ScSi2 in Cmcm / HSE12s+SOC / volume: 16.6 Å³/atom [experiment: ScSi2 (P6/mmm): volume = 15.02 Å³/atom (diffraction)]
IrCoRu2Mo2Si6 in Fmm2 / HSE / density of states within about 0.4 eV of the Fermi level: 0.328 states/eV per atom / highest zone-centre vibration of the computed cell: 397.5 cm⁻¹
Au2K2SeS3 in Amm2 / SevenNet-0 (machine-learned potential) / volume: 26.7 Å³/atom
PbRuTeO6 in P312, -1% biaxial strain in the (0001) plane / SevenNet-0 (machine-learned potential) / lowest optical phonon at the zone centre (negative if imaginary): 69.72 cm⁻¹
SnAu2MgSr in I-4m2 / GGA-PBEsol / density of states within about 0.2 eV of the Fermi level: 0.535 states/eV per atom / shear modulus (Hill average): 19.74 GPa / Young's modulus (Hill average): 53.96 GPa / elastic constant C11: 82.84 GPa / elastic constant C12: 51.73 GPa / elastic constant C13: 61.49 GPa
In2V3TiC2 in P3m1 / r²SCAN / density of states within about 0.2 eV of the Fermi level: 0.608 states/eV per atom
AgGaSeTe in Cc, at 1.5 GPa / HSE / calculated smallest direct gap: 1.333 eV
hcp Ru in P6_3/mmc, uniaxial [11-20] strain of +3% / vdW-DF3-opt2 / lowest optical phonon at the zone centre (negative if imaginary): 190.5 cm⁻¹
AgCo2Sc in P4/mmm / HSE (remark: doubtful: it relaxed to a cell whose proportions differ from the given one's by over 8%) / calculated band gap: 0.00 eV
V3Mo2 in R-3m / PET-OMat-S (machine-learned potential) / volume: 14.3 Å³/atom
Si2STe3 in Cm / vdW-DF2 / hole mass (harmonic mean over directions): 1.690 m_e / highest zone-centre vibration of the computed cell: 464.5 cm⁻¹
La4O4BrClI2 in I4mm / HISS+SOC / hole mass (harmonic mean over directions): 0.710 m_e / shear modulus (Hill average): 19.25 GPa / Young's modulus (Hill average): 45.29 GPa / highest zone-centre vibration of the computed cell: 552.9 cm⁻¹ / energy of mixing from La2O2ClI and La2O2BrI in the P4mm structure: 2.284 meV/atom / Poisson's ratio (Hill average): 0.176
CuAl3 in Pm-3n / GGA-PBEsol / bulk modulus: 95 GPa
K2NaBi in P63/mmc / MACE-MPA-0 (machine-learned potential) / elastic constant C44: 6.62 GPa / Poisson's ratio (Hill average): 0.256 / longitudinal speed of sound in a polycrystal: 2.796 km/s / transverse speed of sound in a polycrystal: 1.602 km/s / elastic Debye temperature: 153.8 K
SnSrSe2 in R-3m / r²SCAN / lowest optical phonon at the zone centre (negative if imaginary): 38.13 cm⁻¹
Mn3Si4 in I4/mmm / GGA-PBEsol / bulk modulus: 232 GPa
VCu2AgSe4 in P-42m / mBEEF / volume: 24.1 Å³/atom
Ge8SnSi in Cm / r2SCAN+rVV10 / calculated band gap: 0.26 eV
Mg6Au2Pd in P-3m1 / HSE / density of states within about 0.2 eV of the Fermi level: 0.261 states/eV per atom
RuVHf4 in P4/mmm / SevenNet-0 (machine-learned potential) (remark: not the ground state) / shear modulus (Hill average): 19.03 GPa / Young's modulus (Hill average): 53.97 GPa / elastic constant C11: 156.3 GPa / elastic constant C12: 120.7 GPa / elastic constant C13: 96.51 GPa / elastic constant C33: 103.3 GPa
AlCuCoNb in F-43m / TPSS / calculated band gap: 0.16 eV
GaBa3O in Pm-3m / HSE / density of states within about 0.2 eV of the Fermi level: 0.893 states/eV per atom / shear modulus (Hill average): 15.27 GPa / Young's modulus (Hill average): 39.86 GPa / elastic constant C11: 50.91 GPa / elastic constant C12: 25.66 GPa / elastic constant C44: 17.34 GPa
PdTaSi in P-62m / HSE / calculated band gap: 0.00 eV
Al2Ga4PSb5 in P3m1 / vdW-DF-cx / formation energy: -0.14 eV/atom
ScAl2N3 in I-4m2, at 2.5 GPa / DD-r2SCANH / calculated band gap: 4.15 eV
SnZrBa4O8 in Cmmm / GGA-PBEsol / electron effective mass: 0.51 m_e
CuSbSe in Pmn21 / r2SCAN+rVV10 (remark: doubtful: it includes the strain energy of another functional's geometry) / formation energy: -0.11 eV/atom
zinc-blende CdS in F-43m / r2SCAN+D4 / volume: 25.1 Å³/atom [experiment: volume = 24.81 Å³/atom (diffraction)]
rhombohedral BN, uniaxial [11-20] strain of -3% / GFN1-xTB (tight binding) / calculated smallest direct gap: 4.089 eV [experiment: BN (hexagonal (layered), P63/mmc): smallest direct gap = 6.42 eV (film, 300 K, photocurrent excitation spectroscopy)]
CuAl2-type In2Cu / HSE / lowest optical phonon at the zone centre (negative if imaginary): 68.47 cm⁻¹
Sn2Ru3Nb2 in R3m / MACE-MPA-0 (machine-learned potential) / lowest optical phonon at the zone centre (negative if imaginary): 110.8 cm⁻¹
Sn4SiGe5 in R3m, under 2 GPa / r²SCAN / density of states within about 0.2 eV of the Fermi level: 0.078 states/eV per atom